First-principles data

Compound & Space group & Case & measured & Functional & Calculated lowest direct bandgap [eV] \\
\hline
monoclinic Ga₂GeSiO₇ & Cm & - & - & HSE06@PBE & 4.922 \\
monoclinic In₄P₃As & Pm & - & - & GW (G₀W₀@PBEsol) & 0.785 \\
antifluorite lithium telluride & - & at 6 GPa & - & WC & 3.783 \\
orthorhombic tin monoxide & Pmn2₁ & +2% uniaxial strain along [001], other dimensions held & unstrained SnO (P4/nmm): smallest direct gap 2.27 eV & PBEsol+D3(BJ) & 1.855 \\
trigonal GaB₂N₂P & P3m1 & at 8 GPa & - & PBEsol & 0.784 \\
hexagonal carbon dioxide & P6₄22 & - & - & r2SCAN & 7.200 \\
tin disulfide & - & isolated sheet, +0.75% biaxial strain in its plane & - & PBE+SOC & 1.928 \\
orthorhombic Mg₄CdO₅ & Immm & at 8 GPa & - & HSE06@PBE & 4.786 \\
hexagonal Tl₃ClBr₂ & P6̄m2 & - & - & rSCAN & 2.428 \\
CdSnO3 & C2/m & -2.4% biaxial strain in the (001) plane & unstrained CdSnO3 (Pnma): band gap 3.0 eV (powder) & PBEsol & 0.480 \\
monoclinic InAlPAs & Pm & - & - & MS2 & 1.402 \\
orthorhombic CdZnSSe & Pmm2 & +2.25% biaxial strain in the (100) plane, other dimensions held & Cd0.5Zn0.5S0.5Se0.5 (wurtzite, P63mc): band gap 2.45 eV (film, 300 K, optical transmission) & HSE06@PBE & 1.692 \\